Relaxed structures from a DFT study of interstitial W in Sc2O3 (Ia-3)

They can include metastable forms and reference structures, such as a clean host or a free molecule. Learned potentials proposed many of the starting structures, and made any amorphous part.

A periodic cell (O96Sc64W, charge +4, atomic moments summing to 1.9 μB), relaxed in r2SCAN:
161
Lattice="-9.8336 -9.8336 0 -9.8336 0 -9.8336 0 -9.8336 -9.8336" pbc="T T T"
O -11.281 -11.17 -18.699
W -18.505 -18.447 -18.491
O -13.811 -13.366 -18.379
O -16.045 -15.685 -18.315
Sc -12.642 -14.763 -17.203
Sc -11.968 -9.862 -17.183
Sc -14.756 -12.294 -16.873
Sc -10.021 -7.15 -16.657
O -8.528 -8.828 -16.492
O -16.045 -13.831 -16.164
O -13.454 -10.777 -16.155
O -15.681 -18.34 -16.045
O -13.839 -16.165 -16.05
O -10.767 -11.216 -16.05
O -18.331 -16.033 -15.678
O -13.363 -13.469 -15.696
O -11.222 -8.507 -15.711
Sc -12.297 -16.871 -14.765
Sc -17.193 -12.639 -14.762
Sc -12.307 -11.964 -14.75
Sc -7.336 -7.703 -14.757
Sc -14.741 -14.743 -14.748
Sc -9.877 -9.872 -14.728
O -8.458 -11.123 -13.862
O -13.362 -18.38 -13.814
O -16.161 -16.047 -13.844
O -11.233 -13.463 -13.811
O -13.355 -8.551 -13.821
O -8.89 -8.435 -13.575
O -10.78 -16.152 -13.465
O -15.688 -13.365 -13.472
O -13.803 -11.236 -13.469
O -10.777 -6.307 -13.471
O -13.468 -15.692 -13.37
O -18.373 -13.806 -13.361
O -8.553 -13.822 -13.358
O -11.116 -10.758 -13.381
O -6.208 -8.883 -13.373
Sc -9.832 -12.3 -12.651
Sc -14.758 -17.199 -12.648
Sc -16.864 -14.758 -12.297
Sc -11.963 -14.744 -12.311
Sc -12.648 -9.833 -12.298
Sc -7.721 -9.843 -12.313
Sc -2.856 -9.843 -12.328
Sc -11.945 -4.922 -12.283
Sc -9.87 -17.18 -11.98
Sc -14.743 -12.306 -11.964
Sc -9.838 -7.379 -11.968
Sc -4.922 -12.293 -11.947
O -11.175 -18.703 -11.281
O -8.527 -15.706 -11.242
O -13.463 -13.806 -11.238
O -18.686 -11.304 -11.188
O -16.043 -10.767 -11.221
O -6.202 -10.776 -11.238
O -11.135 -8.891 -11.246
O -8.552 -5.859 -11.242
O -10.763 -13.372 -11.121
O -8.891 -11.239 -11.145
O -13.851 -8.46 -11.124
O -3.994 -8.432 -11.128
O -5.862 -6.305 -11.142
O -10.774 -3.49 -11.118
O -11.224 -16.045 -10.779
O -16.145 -13.462 -10.784
O -6.311 -13.474 -10.778
O -13.374 -11.118 -10.766
O -3.494 -11.122 -10.774
O -8.448 -8.556 -10.821
O -11.228 -6.203 -10.776
Sc -7.224 -16.658 -9.978
Sc -9.873 -14.728 -9.873
Sc -17.174 -11.972 -9.865
Sc -14.731 -9.869 -9.87
Sc -9.844 -9.844 -9.851
Sc -2.523 -7.704 -9.883
Sc -7.38 -7.042 -9.852
Sc -4.929 -4.928 -9.851
Sc -12.298 -12.647 -9.836
Sc -7.381 -11.961 -9.846
Sc -4.923 -9.849 -9.834
Sc -12.303 -7.725 -9.845
Sc -9.827 -4.922 -9.848
Sc -12.328 -2.856 -9.837
O -8.441 -13.547 -8.894
O -11.24 -11.138 -8.896
O -6.304 -8.559 -8.902
O -13.369 -6.213 -8.887
O -3.528 -6.211 -8.915
O -8.451 -3.574 -8.885
O -16.414 -8.574 -8.844
O -13.817 -13.362 -8.553
O -5.859 -11.238 -8.558
O -10.808 -8.453 -8.56
O -0.802 -8.486 -8.573
O -8.897 -6.308 -8.564
O -8.887 -16.381 -8.546
O -11.125 -13.853 -8.459
O -15.674 -11.258 -8.526
O -8.556 -10.808 -8.456
O -3.567 -8.882 -8.46
O -6.205 -5.864 -8.456
O -8.539 -0.816 -8.529
O -13.551 -8.897 -8.441
O -11.12 -3.989 -8.43
Sc -9.845 -12.302 -7.725
Sc -14.748 -7.356 -7.708
Sc -4.929 -7.385 -7.728
Sc -9.863 -2.512 -7.711
Sc -11.962 -9.843 -7.384
Sc -7.041 -9.846 -7.385
Sc -7.723 -4.933 -7.388
Sc -2.858 -4.903 -7.398
Sc -7.708 -14.733 -7.346
Sc -16.641 -10.037 -7.226
Sc -9.845 -7.383 -7.046
Sc -4.87 -2.527 -6.997
O -13.469 -10.782 -6.311
O -8.558 -8.899 -6.308
O -11.136 -5.866 -6.309
O -6.21 -3.999 -6.31
O -8.884 -13.361 -6.207
O -10.776 -11.232 -6.204
O -5.862 -8.451 -6.21
O -3.99 -6.315 -6.213
O -1.369 -5.724 -6.231
O -8.911 -3.53 -6.213
O -6.299 -11.135 -5.867
O -11.238 -8.555 -5.864
O -8.451 -6.209 -5.866
O -3.524 -3.637 -5.853
O -6.245 -1.369 -5.757
Sc -12.288 -11.945 -4.923
Sc -9.848 -9.83 -4.926
Sc -4.925 -9.844 -4.933
Sc -7.383 -7.728 -4.932
Sc -2.52 -6.999 -4.87
Sc -9.846 -4.931 -4.933
Sc -4.927 -4.931 -4.924
Sc -0.003 -4.856 -4.86
Sc -7.394 -2.859 -4.907
Sc -4.871 -0.01 -4.871
O -8.429 -11.121 -3.999
O -6.312 -6.216 -3.99
O -1.403 -3.625 -3.967
O -8.881 -8.457 -3.571
O -5.856 -3.531 -3.634
O -3.971 -1.405 -3.628
O -11.117 -10.773 -3.494
O -6.208 -8.916 -3.533
O -3.635 -5.859 -3.521
Sc -9.839 -12.328 -2.86
Sc -4.911 -7.396 -2.845
Sc -7.703 -9.878 -2.525
Sc -7.003 -4.885 -2.513
O -3.627 -3.975 -1.398
O -5.763 -6.259 -1.347
O -8.525 -8.592 -0.807
Sc -0.321 -0.358 -0.35
Sc -4.871 -4.878 -0.006

A periodic cell (O96Sc64W, charge +2, atomic moments summing to 1.8 μB), relaxed in r2SCAN with forces of up to 0.12 eV/Å left:
161
Lattice="-9.8336 -9.8336 0 -9.8336 0 -9.8336 0 -9.8336 -9.8336" pbc="T T T"
O -11.237 -11.153 -18.657
O -13.729 -13.301 -18.369
O -16.034 -15.662 -18.277
Sc -12.637 -14.925 -17.213
W -12.291 -12.292 -17.208
Sc -11.946 -9.659 -17.204
Sc -14.991 -12.297 -16.843
Sc -9.813 -7.36 -16.848
O -13.462 -10.868 -16.152
O -16.073 -13.846 -16.116
O -8.55 -8.921 -16.139
O -15.697 -18.27 -16.04
O -13.814 -16.178 -16.026
O -10.854 -11.281 -16.047
O -13.347 -13.431 -15.76
O -18.274 -16.051 -15.685
O -11.202 -8.529 -15.655
Sc -12.28 -16.878 -14.728
Sc -14.754 -14.774 -14.735
Sc -17.243 -12.659 -14.719
Sc -9.821 -9.832 -14.73
Sc -7.376 -7.734 -14.747
Sc -12.321 -11.942 -14.51
O -13.362 -18.376 -13.815
O -16.136 -16.036 -13.822
O -11.236 -13.474 -13.78
O -8.445 -11.13 -13.812
O -13.364 -8.552 -13.828
O -10.766 -16.144 -13.459
O -15.673 -13.359 -13.463
O -8.91 -8.455 -13.466
O -10.767 -6.318 -13.458
O -13.458 -15.686 -13.357
O -18.373 -13.822 -13.356
O -8.545 -13.816 -13.353
O -13.854 -11.192 -13.417
O -6.212 -8.894 -13.359
O -11.119 -10.77 -13.316
Sc -14.758 -17.212 -12.644
Sc -9.809 -12.306 -12.615
Sc -16.849 -14.754 -12.291
Sc -11.941 -14.766 -12.263
Sc -12.658 -9.801 -12.256
Sc -7.727 -9.828 -12.29
Sc -2.809 -9.818 -12.32
Sc -11.925 -4.95 -12.327
Sc -4.941 -12.277 -11.967
Sc -9.824 -17.205 -11.939
Sc -14.759 -12.293 -11.915
Sc -9.829 -7.379 -11.936
O -11.125 -18.731 -11.226
O -8.538 -15.69 -11.223
O -13.459 -13.807 -11.228
O -16.044 -10.762 -11.226
O -6.205 -10.769 -11.229
O -11.125 -8.882 -11.223
O -8.545 -5.846 -11.218
O -10.73 -3.558 -11.166
O -10.765 -13.362 -11.109
O -18.744 -11.225 -11.119
O -8.896 -11.223 -11.122
O -13.815 -8.432 -11.125
O -3.982 -8.44 -11.124
O -5.856 -6.308 -11.126
O -11.22 -16.041 -10.769
O -16.142 -13.458 -10.778
O -6.306 -13.454 -10.769
O -13.358 -11.114 -10.76
O -3.513 -11.109 -10.803
O -8.441 -8.542 -10.775
O -11.218 -6.198 -10.755
Sc -12.262 -2.808 -10.072
Sc -17.175 -11.924 -9.864
Sc -2.469 -7.705 -9.855
Sc -9.829 -19.643 -9.849
Sc -7.374 -16.85 -9.835
Sc -14.744 -14.748 -9.833
Sc -9.833 -14.747 -9.826
Sc -12.289 -12.638 -9.825
Sc -7.401 -11.941 -9.845
Sc -14.745 -9.829 -9.826
Sc -9.841 -9.831 -9.828
Sc -4.927 -9.824 -9.844
Sc -12.29 -7.734 -9.835
Sc -7.371 -7.025 -9.842
Sc -9.808 -4.935 -9.841
O -8.439 -13.46 -8.889
O -11.231 -11.118 -8.891
O -16.143 -8.532 -8.898
O -6.313 -8.545 -8.901
O -13.381 -6.22 -8.928
O -3.526 -6.2 -8.901
O -8.388 -3.641 -8.898
O -5.89 -11.226 -8.552
O -0.936 -8.406 -8.557
O -8.887 -16.147 -8.542
O -13.812 -13.357 -8.547
O -15.681 -11.221 -8.549
O -10.775 -8.434 -8.542
O -8.895 -6.307 -8.541
O -8.511 -0.904 -8.467
O -11.121 -13.809 -8.435
O -8.558 -10.765 -8.445
O -13.466 -8.891 -8.438
O -3.643 -8.877 -8.441
O -6.202 -5.859 -8.444
O -11.122 -3.882 -8.431
Sc -9.84 -12.288 -7.72
Sc -14.771 -7.39 -7.734
Sc -4.925 -7.357 -7.727
Sc -9.593 -2.453 -7.74
Sc -7.751 -14.763 -7.377
Sc -16.834 -9.82 -7.372
Sc -11.946 -9.834 -7.371
Sc -7.058 -9.802 -7.391
Sc -7.693 -4.948 -7.358
Sc -2.806 -4.915 -7.378
Sc -9.824 -7.393 -7.022
Sc -4.912 -2.461 -7.028
O -13.464 -10.773 -6.313
O -8.548 -8.891 -6.305
O -11.107 -5.872 -6.308
O -1.285 -5.857 -6.312
O -6.192 -3.985 -6.303
O -8.904 -13.362 -6.2
O -10.773 -11.226 -6.201
O -5.854 -8.443 -6.209
O -3.975 -6.316 -6.207
O -8.861 -3.524 -6.197
O -6.363 -11.109 -5.851
O -3.52 -3.632 -5.858
O -6.313 -1.29 -5.859
O -11.223 -8.55 -5.849
O -8.437 -6.205 -5.848
Sc -12.295 -11.946 -4.923
Sc -14.751 -9.837 -4.923
Sc -9.84 -9.836 -4.916
Sc -4.942 -9.816 -4.908
Sc -7.378 -7.726 -4.907
Sc -2.459 -7.016 -4.914
Sc -9.823 -4.926 -4.905
Sc -4.909 -4.919 -4.921
Sc -0.005 -4.92 -4.923
Sc -7.35 -2.81 -4.903
O -8.442 -11.125 -3.97
O -6.308 -6.209 -3.973
O -1.392 -3.635 -3.99
O -8.893 -8.443 -3.623
O -5.854 -3.528 -3.626
O -3.986 -1.388 -3.64
O -11.124 -10.777 -3.521
O -6.204 -8.905 -3.531
O -3.624 -5.869 -3.526
Sc -9.824 -12.29 -2.834
Sc -4.92 -7.372 -2.814
Sc -7.733 -9.83 -2.458
Sc -7.022 -4.923 -2.458
O -3.631 -3.98 -1.433
O -5.839 -6.296 -1.282
O -8.447 -8.548 -0.927
Sc -4.929 -4.918 -0.019

A periodic cell (O96Sc64W), relaxed in r2SCAN with forces of up to 0.13 eV/Å left:
161
Lattice="-9.8336 -9.8336 0 -9.8336 0 -9.8336 0 -9.8336 -9.8336" pbc="T T T"
O -11.172 -11.142 -18.689
O -13.773 -13.412 -18.359
O -16.039 -15.685 -18.273
Sc -12.628 -14.888 -17.191
W -12.295 -12.291 -17.212
Sc -11.956 -9.697 -17.227
Sc -14.886 -12.274 -16.873
Sc -9.824 -7.36 -16.852
O -16.086 -13.835 -16.127
O -10.813 -11.174 -16.059
O -13.441 -10.812 -16.088
O -8.546 -8.898 -16.145
O -15.694 -18.276 -16.038
O -13.817 -16.186 -16.019
O -18.279 -16.041 -15.686
O -13.41 -13.442 -15.729
O -11.209 -8.498 -15.666
Sc -14.754 -14.746 -14.76
Sc -9.843 -9.831 -14.756
Sc -7.379 -7.727 -14.751
Sc -12.283 -16.876 -14.728
Sc -17.225 -12.649 -14.741
Sc -14.746 -9.843 -14.746
Sc -12.274 -11.957 -14.612
O -13.365 -18.379 -13.817
O -16.145 -16.036 -13.817
O -11.214 -13.485 -13.765
O -8.438 -11.124 -13.813
O -13.356 -8.545 -13.815
O -10.766 -16.152 -13.454
O -15.687 -13.356 -13.462
O -8.901 -8.44 -13.466
O -10.769 -6.305 -13.461
O -13.461 -15.688 -13.355
O -18.378 -13.816 -13.362
O -13.837 -11.21 -13.415
O -6.212 -8.893 -13.361
O -8.537 -13.819 -13.349
O -11.101 -10.766 -13.315
Sc -14.758 -17.205 -12.649
Sc -9.812 -12.302 -12.625
Sc -16.857 -14.75 -12.296
Sc -11.939 -14.765 -12.275
Sc -12.648 -9.825 -12.277
Sc -7.732 -9.826 -12.297
Sc -2.812 -9.819 -12.31
Sc -11.935 -4.927 -12.308
Sc -4.939 -12.282 -11.959
Sc -9.826 -17.214 -11.936
Sc -14.755 -12.293 -11.928
Sc -9.834 -7.372 -11.941
O -11.123 -18.73 -11.229
O -8.539 -15.692 -11.223
O -13.458 -13.812 -11.227
O -16.04 -10.769 -11.222
O -6.212 -10.766 -11.235
O -11.121 -8.889 -11.225
O -8.548 -5.851 -11.228
O -10.749 -3.541 -11.169
O -10.763 -13.359 -11.108
O -18.731 -11.228 -11.123
O -8.899 -11.22 -11.122
O -13.814 -8.446 -11.124
O -3.984 -8.433 -11.13
O -5.857 -6.307 -11.128
O -11.219 -16.038 -10.768
O -16.142 -13.463 -10.777
O -6.313 -13.461 -10.77
O -13.355 -11.122 -10.759
O -3.535 -11.1 -10.818
O -8.444 -8.54 -10.775
O -11.228 -6.205 -10.77
Sc -12.31 -2.794 -9.969
Sc -2.468 -7.708 -9.856
Sc -7.372 -16.857 -9.833
Sc -14.749 -14.746 -9.839
Sc -9.829 -14.749 -9.829
Sc -12.289 -12.643 -9.83
Sc -17.194 -11.936 -9.843
Sc -7.393 -11.939 -9.848
Sc -14.746 -9.839 -9.829
Sc -9.839 -9.829 -9.832
Sc -4.917 -9.834 -9.833
Sc -12.292 -7.739 -9.839
Sc -7.38 -7.018 -9.842
Sc -14.742 -4.922 -9.83
Sc -9.838 -4.908 -9.838
Sc -9.828 -0.004 -9.825
O -8.441 -13.457 -8.894
O -11.231 -11.12 -8.895
O -16.139 -8.543 -8.898
O -6.319 -8.538 -8.901
O -13.375 -6.253 -8.919
O -3.526 -6.192 -8.905
O -8.399 -3.65 -8.9
O -5.901 -11.215 -8.567
O -0.934 -8.398 -8.566
O -8.891 -16.142 -8.546
O -13.814 -13.354 -8.547
O -15.676 -11.229 -8.545
O -3.651 -8.85 -8.452
O -10.774 -8.44 -8.54
O -8.897 -6.314 -8.545
O -11.143 -3.939 -8.494
O -8.498 -0.915 -8.458
O -11.122 -13.811 -8.438
O -8.56 -10.764 -8.443
O -13.463 -8.909 -8.438
O -6.205 -5.851 -8.448
Sc -9.838 -12.289 -7.726
Sc -14.761 -7.39 -7.732
Sc -4.933 -7.358 -7.729
Sc -9.697 -2.478 -7.711
Sc -7.74 -14.755 -7.376
Sc -16.846 -9.829 -7.375
Sc -11.942 -9.837 -7.372
Sc -7.043 -9.812 -7.385
Sc -7.708 -4.939 -7.366
Sc -2.81 -4.913 -7.379
Sc -9.819 -7.393 -7.022
Sc -4.914 -2.462 -7.024
O -13.464 -10.772 -6.313
O -8.546 -8.9 -6.303
O -11.1 -5.901 -6.298
O -1.289 -5.841 -6.313
O -6.192 -3.986 -6.308
O -8.91 -13.355 -6.206
O -10.773 -11.23 -6.204
O -5.853 -8.438 -6.206
O -3.977 -6.31 -6.211
O -8.85 -3.537 -6.183
O -6.353 -11.101 -5.85
O -3.521 -3.63 -5.856
O -6.311 -1.293 -5.856
O -11.225 -8.559 -5.847
O -8.432 -6.213 -5.849
Sc -9.839 -14.746 -4.922
Sc -12.296 -11.941 -4.921
Sc -9.836 -9.838 -4.912
Sc -7.371 -7.732 -4.909
Sc -2.459 -7.011 -4.913
Sc -9.834 -4.916 -4.918
Sc -4.912 -4.922 -4.919
Sc -7.358 -2.812 -4.902
Sc -4.922 -0.002 -4.921
O -8.444 -11.122 -3.973
O -6.307 -6.212 -3.976
O -1.397 -3.628 -3.993
O -8.893 -8.445 -3.623
O -5.851 -3.532 -3.628
O -3.988 -1.392 -3.643
O -11.127 -10.773 -3.523
O -6.203 -8.9 -3.523
O -3.629 -5.861 -3.526
Sc -9.829 -12.292 -2.823
Sc -4.916 -7.379 -2.81
Sc -7.726 -9.835 -2.456
Sc -7.018 -4.925 -2.454
O -3.648 -3.983 -1.435
O -5.849 -6.312 -1.285
O -8.438 -8.549 -0.935

A periodic cell (O96Sc64W, charge +6), relaxed in r2SCAN with forces of up to 0.13 eV/Å left:
161
Lattice="-9.8336 -9.8336 0 -9.8336 0 -9.8336 0 -9.8336 -9.8336" pbc="T T T"
O -11.289 -11.2 -18.68
W -18.516 -18.513 -18.515
O -13.817 -13.373 -18.37
O -16.044 -15.691 -18.329
Sc -12.642 -14.768 -17.186
Sc -11.99 -9.89 -17.169
Sc -14.759 -12.293 -16.87
O -8.527 -8.824 -16.557
Sc -10.015 -7.159 -16.62
O -16.036 -13.839 -16.162
O -13.455 -10.785 -16.152
O -15.689 -18.33 -16.044
O -13.838 -16.163 -16.036
O -10.764 -11.219 -16.04
O -18.328 -16.045 -15.689
O -13.362 -13.471 -15.69
O -11.215 -8.515 -15.737
Sc -12.292 -16.871 -14.759
Sc -17.185 -12.643 -14.766
Sc -14.731 -14.733 -14.732
Sc -12.312 -11.977 -14.737
Sc -9.901 -9.886 -14.692
Sc -4.865 -9.84 -14.69
Sc -7.328 -7.686 -14.719
O -8.466 -11.123 -13.862
O -13.372 -18.371 -13.817
O -16.162 -16.037 -13.838
O -11.233 -13.467 -13.802
O -13.343 -8.554 -13.829
O -8.893 -8.433 -13.585
O -10.784 -16.153 -13.456
O -15.689 -13.364 -13.469
O -13.802 -11.235 -13.467
O -10.776 -6.309 -13.483
O -13.469 -15.691 -13.363
O -18.369 -13.819 -13.371
O -11.121 -10.767 -13.367
O -6.209 -8.875 -13.368
O -8.553 -13.831 -13.343
Sc -14.766 -17.187 -12.642
Sc -9.826 -12.301 -12.647
Sc -16.869 -14.761 -12.293
Sc -11.976 -14.737 -12.312
Sc -12.646 -9.828 -12.3
Sc -7.718 -9.845 -12.303
Sc -2.881 -9.831 -12.348
Sc -11.947 -4.922 -12.292
Sc -9.889 -17.17 -11.99
Sc -14.736 -12.313 -11.976
Sc -9.842 -7.378 -11.969
Sc -4.92 -12.293 -11.947
O -11.199 -18.68 -11.289
O -8.513 -15.738 -11.215
O -13.466 -13.803 -11.233
O -18.679 -11.29 -11.199
O -16.039 -10.765 -11.218
O -6.191 -10.781 -11.234
O -11.141 -8.886 -11.244
O -8.555 -5.858 -11.241
O -10.766 -13.368 -11.121
O -8.885 -11.246 -11.141
O -13.862 -8.467 -11.122
O -4.013 -8.43 -11.131
O -5.866 -6.299 -11.137
O -10.77 -3.451 -11.109
O -11.218 -16.04 -10.765
O -16.151 -13.456 -10.784
O -6.308 -13.484 -10.776
O -13.367 -11.123 -10.766
O -3.45 -11.11 -10.77
O -8.453 -8.558 -10.822
O -11.233 -6.192 -10.78
Sc -7.158 -16.621 -10.016
Sc -9.885 -14.692 -9.902
Sc -17.169 -11.991 -9.889
Sc -14.691 -9.903 -9.885
Sc -2.568 -7.688 -9.911
Sc -9.825 -4.927 -9.854
Sc -12.3 -12.648 -9.826
Sc -7.377 -11.97 -9.842
Sc -4.926 -9.855 -9.825
Sc -9.847 -9.848 -9.847
Sc -12.303 -7.719 -9.844
Sc -7.382 -7.048 -9.848
Sc -14.689 -4.866 -9.838
Sc -4.936 -4.928 -9.846
Sc -12.348 -2.883 -9.829
O -8.432 -13.585 -8.892
O -11.244 -11.142 -8.885
O -6.297 -8.564 -8.898
O -13.367 -6.21 -8.874
O -3.535 -6.202 -8.917
O -8.467 -3.54 -8.871
O -16.556 -8.53 -8.821
O -13.829 -13.345 -8.552
O -5.857 -11.242 -8.556
O -0.729 -8.6 -8.632
O -10.821 -8.454 -8.557
O -8.899 -6.299 -8.563
O -8.63 -0.728 -8.599
O -8.821 -16.555 -8.528
O -11.122 -13.863 -8.466
O -15.736 -11.217 -8.514
O -8.557 -10.823 -8.454
O -3.539 -8.873 -8.467
O -6.209 -5.863 -8.451
O -13.585 -8.894 -8.432
O -11.131 -4.015 -8.429
Sc -9.844 -12.304 -7.718
Sc -4.934 -7.382 -7.724
Sc -14.719 -7.33 -7.685
Sc -9.91 -2.57 -7.687
Sc -11.969 -9.843 -7.377
Sc -7.047 -9.848 -7.382
Sc -7.723 -4.936 -7.381
Sc -2.862 -4.898 -7.4
Sc -7.684 -14.72 -7.328
Sc -16.617 -10.018 -7.157
Sc -9.847 -7.383 -7.047
Sc -4.876 -2.526 -6.994
O -13.483 -10.778 -6.308
O -8.563 -8.9 -6.297
O -11.136 -5.868 -6.298
O -6.215 -3.989 -6.307
O -8.874 -13.369 -6.209
O -10.78 -11.235 -6.191
O -5.862 -8.452 -6.209
O -3.987 -6.309 -6.216
O -1.361 -5.732 -6.25
O -8.917 -3.536 -6.201
O -6.297 -11.138 -5.867
O -11.241 -8.557 -5.857
O -8.451 -6.211 -5.863
O -3.528 -3.631 -5.856
O -6.25 -1.364 -5.73
Sc -9.838 -14.691 -4.865
Sc -12.292 -11.949 -4.921
Sc -9.853 -9.826 -4.926
Sc -4.927 -9.847 -4.936
Sc -7.381 -7.725 -4.934
Sc -2.525 -6.995 -4.876
Sc -9.845 -4.937 -4.927
Sc -4.928 -4.93 -4.928
Sc -7.4 -2.864 -4.896
O -8.428 -11.132 -4.014
O -6.307 -6.217 -3.987
O -1.399 -3.628 -3.974
O -5.855 -3.529 -3.629
O -3.973 -1.401 -3.626
O -6.201 -8.918 -3.535
O -8.872 -8.469 -3.539
O -3.629 -5.857 -3.528
O -11.108 -10.772 -3.45
Sc -9.829 -12.35 -2.882
Sc -4.896 -7.402 -2.862
Sc -7.687 -9.912 -2.569
Sc -6.993 -4.877 -2.525
O -5.73 -6.251 -1.362
O -3.626 -3.975 -1.399
O -8.598 -8.632 -0.73
Sc -0.486 -0.487 -0.486

A periodic cell (O96Sc64W, charge +1, atomic moments summing to 0.8 μB), relaxed in r2SCAN with forces of up to 0.14 eV/Å left:
161
Lattice="-9.8336 -9.8336 0 -9.8336 0 -9.8336 0 -9.8336 -9.8336" pbc="T T T"
O -11.221 -11.13 -18.671
O -13.752 -13.362 -18.37
O -16.035 -15.675 -18.275
Sc -12.642 -14.924 -17.221
W -12.29 -12.29 -17.207
Sc -11.94 -9.665 -17.196
Sc -14.922 -12.304 -16.857
Sc -9.811 -7.353 -16.847
O -16.078 -13.845 -16.115
O -13.456 -10.83 -16.138
O -8.548 -8.909 -16.141
O -15.695 -18.275 -16.038
O -13.816 -16.19 -16.026
O -10.828 -11.222 -16.044
O -18.273 -16.044 -15.681
O -13.361 -13.456 -15.748
O -11.198 -8.506 -15.655
Sc -14.75 -14.762 -14.75
Sc -12.28 -16.878 -14.73
Sc -17.23 -12.653 -14.729
Sc -9.832 -9.833 -14.738
Sc -7.378 -7.733 -14.748
Sc -12.304 -11.941 -14.58
O -13.362 -18.379 -13.814
O -16.137 -16.04 -13.819
O -11.223 -13.475 -13.784
O -8.443 -11.128 -13.814
O -13.358 -8.549 -13.825
O -10.765 -16.147 -13.459
O -15.675 -13.359 -13.465
O -8.903 -8.446 -13.461
O -10.764 -6.309 -13.456
O -13.456 -15.687 -13.36
O -18.373 -13.82 -13.356
O -8.542 -13.819 -13.352
O -13.845 -11.2 -13.423
O -6.21 -8.893 -13.357
O -11.11 -10.768 -13.311
Sc -14.753 -17.207 -12.646
Sc -9.812 -12.303 -12.621
Sc -16.849 -14.752 -12.294
Sc -11.937 -14.764 -12.273
Sc -12.652 -9.813 -12.27
Sc -7.729 -9.83 -12.293
Sc -2.811 -9.821 -12.31
Sc -11.93 -4.938 -12.313
Sc -4.936 -12.281 -11.961
Sc -9.828 -17.211 -11.937
Sc -14.759 -12.293 -11.924
Sc -9.831 -7.372 -11.934
O -11.126 -18.731 -11.223
O -8.539 -15.692 -11.225
O -13.457 -13.809 -11.23
O -16.042 -10.765 -11.226
O -6.207 -10.766 -11.229
O -11.121 -8.888 -11.225
O -8.543 -5.848 -11.22
O -10.736 -3.551 -11.161
O -10.766 -13.36 -11.112
O -18.741 -11.226 -11.118
O -8.897 -11.221 -11.121
O -13.817 -8.442 -11.127
O -3.983 -8.438 -11.124
O -5.856 -6.31 -11.126
O -11.22 -16.039 -10.769
O -16.141 -13.462 -10.778
O -6.307 -13.457 -10.767
O -13.356 -11.121 -10.764
O -3.526 -11.109 -10.799
O -8.439 -8.541 -10.774
O -11.224 -6.202 -10.759
Sc -12.279 -2.81 -10.006
Sc -17.187 -11.931 -9.854
Sc -2.468 -7.705 -9.854
Sc -9.832 -19.657 -9.834
Sc -7.371 -16.851 -9.834
Sc -14.746 -14.747 -9.837
Sc -9.829 -14.746 -9.829
Sc -12.289 -12.641 -9.827
Sc -7.393 -11.938 -9.845
Sc -14.745 -9.838 -9.829
Sc -9.837 -9.83 -9.829
Sc -4.922 -9.828 -9.839
Sc -12.29 -7.743 -9.843
Sc -7.376 -7.021 -9.837
Sc -9.822 -4.917 -9.833
O -8.437 -13.458 -8.891
O -11.228 -11.119 -8.895
O -16.143 -8.54 -8.901
O -6.313 -8.543 -8.9
O -13.385 -6.245 -8.929
O -3.526 -6.197 -8.901
O -8.395 -3.64 -8.898
O -5.882 -11.223 -8.557
O -0.934 -8.396 -8.556
O -8.888 -16.143 -8.545
O -13.813 -13.356 -8.548
O -15.681 -11.227 -8.546
O -10.775 -8.436 -8.54
O -8.898 -6.308 -8.54
O -8.506 -0.905 -8.467
O -11.119 -13.812 -8.439
O -8.553 -10.767 -8.443
O -13.464 -8.903 -8.44
O -3.64 -8.868 -8.442
O -6.205 -5.852 -8.445
O -11.129 -3.92 -8.445
Sc -9.839 -12.289 -7.723
Sc -14.771 -7.397 -7.736
Sc -4.93 -7.357 -7.729
Sc -9.662 -2.446 -7.725
Sc -7.743 -14.76 -7.376
Sc -16.84 -9.823 -7.373
Sc -11.943 -9.838 -7.372
Sc -7.045 -9.813 -7.385
Sc -7.705 -4.938 -7.364
Sc -2.807 -4.911 -7.378
Sc -9.82 -7.393 -7.021
Sc -4.911 -2.461 -7.025
O -13.464 -10.771 -6.31
O -8.544 -8.898 -6.304
O -11.107 -5.882 -6.306
O -1.286 -5.847 -6.311
O -6.197 -3.983 -6.306
O -8.903 -13.357 -6.203
O -10.771 -11.227 -6.201
O -5.851 -8.442 -6.209
O -3.974 -6.314 -6.209
O -8.868 -3.527 -6.192
O -3.522 -3.631 -5.854
O -6.314 -1.292 -5.857
O -6.356 -11.11 -5.85
O -11.222 -8.553 -5.849
O -8.436 -6.208 -5.848
Sc -9.837 -14.746 -4.921
Sc -12.295 -11.943 -4.921
Sc -9.837 -9.838 -4.913
Sc -4.928 -9.833 -4.916
Sc -7.372 -7.73 -4.912
Sc -2.458 -7.007 -4.906
Sc -9.827 -4.923 -4.91
Sc -4.912 -4.92 -4.92
Sc -7.356 -2.813 -4.902
Sc -4.92 -0.004 -4.92
O -8.442 -11.122 -3.97
O -6.309 -6.21 -3.974
O -1.393 -3.63 -3.986
O -8.892 -8.441 -3.624
O -5.852 -3.53 -3.627
O -3.985 -1.39 -3.636
O -11.125 -10.775 -3.519
O -6.205 -8.904 -3.529
O -3.627 -5.864 -3.525
Sc -9.823 -12.291 -2.826
Sc -4.917 -7.379 -2.816
Sc -7.732 -9.833 -2.455
Sc -7.02 -4.921 -2.455
O -3.64 -3.984 -1.439
O -5.844 -6.304 -1.288
O -8.445 -8.545 -0.93
Sc -4.916 -4.916 -0.009
